Simulation summary

## Ga₄P₃N (space group Cm, #8), -1.2% biaxial strain parallel to (010)
GFN1-xTB (tight binding) results
volume per atom: 20 Å3/atom

## ordered In₀.₇₅Al₀.₂₅P₀.₅As₀.₅ (space group R3m, #160)
TPSS results
calculated E_gap: 0.5 eV

## TaWMo₂S₈ (space group Pmm2, #25), under uniaxial strain of +3.6% in the [100] direction
PBE+D3(BJ) results
average DOS within approximately ±0.4 eV of the Fermi level: 0.216 states/eV per atom
strain energy per atom: 13.67 meV atom⁻¹
uniaxial stress (tension positive): 6.731 GPa

## Sn4Ge7Si (space group P3m1), +2.25% shear strain between [0001] and [11-20]
PBEsol results
strain energy per atom: 1.194 meV atom⁻¹
shear stress σs: 0.646 GPa

## PbGeO₂ (space group P4mm, #99)
PBE0@PBE results
calculated direct band gap: 3.291 eV

## Y₂O₃ (space group P2₁/m, #11), -0.75% biaxial strain parallel to (010)
PBE0@PBE results
calculated E_gap: 5.3 eV
lab value: unstrained Y2O3 (cubic, Ia-3): band gap 5.6 eV

## TlGaSSe (space group P3m1, #156)
PBE+D3(BJ) results
mass per unit volume: 6.170 g/cm^3
mean nearest-neighbour distance: 2.543 angstrom
unit-cell parameter a: 3.871 angstrom
lattice parameter c: 15.97 angstrom
Tl-site bond length averaged over the 4 nearest neighbours: 2.679 angstrom

## tetragonal BiOI (space group P4/nmm)
PBE0@PBE results
calculated E_gap: 3.1 eV
lab value: band gap 1.89 eV (298 K, indirect, optical absorption)

## PtMnSi (space group F4̄3m, #216)
r2SCAN results
average DOS within approximately ±0.2 eV of the Fermi level: 0.470 states/eV per atom
average electron speed at the Fermi level: 6.161 10⁵ m/s
spin polarisation near the Fermi level: -3.17 %
largest single-site spin moment (m_max): 3.767 μ_B

## SrCu₂As₂ (space group P3̄m1, #164)
CHGNet 0.3.0 (machine-learned potential) results
volume per atom: 21 Å3/atom

## ordered InSbSe₀.₅S₀.₅Te₂ (space group Imm2, #44)
PET-OMat-S (machine-learned potential) results
remark: without LO-TO splitting
highest optical phonon frequency at Γ: 176 cm-1

## 24R-SiC, pressurized to 6 GPa
r2SCAN results
calculated E_gap: 2.1 eV
lab value: SiC (24-layer polytype, R3m) at ambient pressure: band gap 2.73 eV (optical)

## HgTiO3 (space group R-3c), +1% uniaxial strain along [1-100]
PBEsol results
⟨ε⊥⟩: -0.346 %

## Y6TaNbO14 (space group C2/m), +1.5% biaxial strain in the (010) plane
PBE results
volume per atom: 14 Å3/atom

## WSTe, freestanding sheet, biaxial strain ε∥ = -0.5%
PBE0@PBE results
calculated E_gap: 2.5 eV

## TiTaSi₂ (space group Pm, #6)
PBE results
enthalpy of formation: -0.4 eV atom⁻¹